Calculations on tetragonal ordered InSb<sub>0.5</sub>As<sub>0.5</sub>(100) (#115) (20.4 Å film) with DFT (PBE) yield a mean distance to the nearest neighbour of 2.748 Å, a distance between the film's outermost nuclei of 19.01 Å and a shortest distance between two atoms of 2.649 Å.

With DFT (PBE), we obtain for rhombohedral ordered Al<sub>1.5</sub>Ga<sub>0.5</sub>O<sub>3</sub> (#148) a computed widest gap near the Fermi level of 4.512 eV and a computed gap between filled and empty levels of 4.512 eV. Experiment gives Al1.5Ga0.5O3 (alloy, R-3c) a band gap of 7.88 eV (film, XPS energy-loss onset).

With GLLB-SC, we obtain for a sheet of CdI2-type magnesium iodide (4 layers) a computed band gap of 6.1 eV.

With DFT (PBEsol), we obtain for the (110) surface of Mn2CoNi (P4/mmm) (8.1 Å film) a density of states within about 0.2 eV of the Fermi level of 1.179 states/eV per atom, a spin polarisation near the Fermi level of 36.06 % and a largest spin moment on one atom of 3.277 μB.

Calculations on monoclinic SnGe<sub>2</sub>O<sub>6</sub> (#15) with DFT-LDA yield a computed smallest direct gap of 2.388 eV.

With r2SCAN+rVV10, we obtain for an Y<sub>Ba</sub> center (next to 6 Al, 7 Ba, 2 Bi and 1 In) in orthorhombic Ba<sub>10</sub>InAl<sub>10</sub>Bi (#25) (5% Y) a density of states within about 0.4 eV of the Fermi level of 0.461 states/eV per atom.

Calculations on the (0001) face of tistarite (titanium(III) oxide) (4.6 Å film) with DFT (PBE) (remark: doubtful: it includes the strain energy of another functional's geometry) yield a surface energy of 1.1 J/m2.

With DFT (PBE), we obtain for N substituting for O (site 5 of 6) in MgZn5O6 (Cm) (16.7% N) (remark: doubtful) a net spin moment of the cell of 0.093 μB and a largest spin moment on one atom of 0.052 μB.